formula & space group & case & functional & result & observed \\
\hline
Ti₃O₃N₂ & Cmcm & - & DFT-r2SCAN & calculated bandgap energy 1.86 eV & - \\
monoclinic AlNbO4 & C2/m & - & DFT-HSE06 & HSE06 lattice thermal conductivity along the most conductive direction at 300 K 21.73 W/(m K) & - \\
Sc4Se3S & R-3m & - & DFT-r2SCAN & formation energy -1.88 eV per atom & - \\
wurtzite-stannite Cu2ZnGeS4 & Pmn21 & - & r²SCAN, of the electrons alone, at long wavelengths & n_max − n_min 0.152; refractive index n 2.782 & Cu2ZnGeS4 (I-4): refractive index = 2.65 (at 886 nm, variable-angle spectroscopic ellipsometry) \\
In₂Sc₂S & R-3m & - & DFT-r2SCAN & B0 68 GPa & - \\
tin sesquisulfide & P-3m1 & - & rev-vdW-DF2 & crystal density 4.73 g/cc; decomposition energy (negative if stable) 51 meV/atom; N(EF) 0.26 per eV per atom & Sn2S3 (ottemannite, Pnma): density = 4.806 g/cm³ (calculated from X-ray cell) \\
Ca2SnO4 & Pbam & (111) surface & DFT-r2SCAN & VBM depth below vacuum 5.03 eV & - \\
B2 AlSc & - & - & r²SCAN+rVV10 & spectral width of the hyperbolic region 0.00 eV; metric chroma (C*) 5; CIELAB lightness 82; colour coordinate a* -1; colour coordinate b* 4; plasma energy (minimum over polarisation directions) 3.67 eV & - \\
InGeS₃ & P-31m & - & HISS & calculated electronic band gap at the HISS level 2.33 eV; calculated Eg^dir − Eg (HISS) 0.78 eV & - \\
Cu₄Pd₈La & I4/mmm & - & Meep, on r²SCAN & extinction ratio of the wire grid at 365 nm 29.9 dB; wire grid polarizer transmission (365 nm) 67 % & - \\
ordered Hf₀.₁₂₅Zr₀.₈₇₅ & Immm & - & DFT-r2SCAN & modulus of rigidity (G) 47 GPa; modulus of elasticity 121 GPa & - \\
Al₃Ta₅B & P6₃/mcm & - & DFT-r2SCAN & calculated bandgap energy 0.00 eV & - \\
PtHf₃N & Cmcm & - & Boltzmann equation in r²SCAN & wave-like tunneling fraction of the lattice thermal conductivity at 300 K from the Boltzmann transport equation with r2SCAN 1.82 %; mean relative phonon linewidth at 300 K (BTE, r2SCAN) 0.77 % & - \\
Ta₂SrSb₂O₉ & I4/mmm & (105) surface plane & DFT-r2SCAN & VBM depth below vacuum 6.39 eV & - \\
Ti₃GeC₂ MAX phase & - & - & anisotropic Eliashberg theory in r²SCAN & anisotropic Eliashberg Tc (r2SCAN, with any spin-orbit correction) 0.0 K & - \\
Sc₃AsSe₂ & C2/c & - & DFT-r2SCAN & magnetic moment 0.00 μB/atom & - \\
ScCoSr₂AsO₃ & P4/nmm & - & DFT-r2SCAN & formation energy -2.56 eV per atom & - \\
Th5GeAs4 & Immm & (010) surface & DFT-r2SCAN & surface energy per unit area 0.89 J/m² & - \\
AlNi₃LiO₅ & C2/m & - & r²SCAN+U & modulus of rigidity (G) 115 GPa; modulus of elasticity 288 GPa & - \\
GaTi₃N & Cmcm & - & DFT-r2SCAN & r2SCAN square-wire resistivity ρ (w = 8 nm, T = 300 K) 20.6 uOhm cm & - \\
AgCd2AlSe4 & I-42m & - & Boltzmann equation in r²SCAN+rVV10 & wave-like tunneling fraction of the lattice thermal conductivity at 300 K from the Boltzmann transport equation with r2SCAN 6.00 %; κL anisotropy (max/min) at 300 K from the r²SCAN phonon BTE 1.03; smallest eigenvalue of the κL tensor at 300 K (r2SCAN-BTE) 1.61 W/(m K); mean relative phonon linewidth at 300 K (BTE, r2SCAN) 3.80 %; κl,avg (300 K, phonon BTE, r2SCAN) 1.63 W/(m K) & - \\
Be₄Au₃ & I4/mmm & - & DFT-r2SCAN & crystal density 12.16 g/cc; decomposition energy (negative if stable) 38 meV/atom; cohesion energy 3.71 eV per atom; N(EF) 0.20 per eV per atom & - \\
AcSiS3 & P21/c & (011) surface & DFT-r2SCAN & surface energy per unit area 0.42 J/m² & - \\
Y₂TeSe₂ & Pnma & - & rev-vdW-DF2 & volume per atom 25.9 Å^3/atom & - \\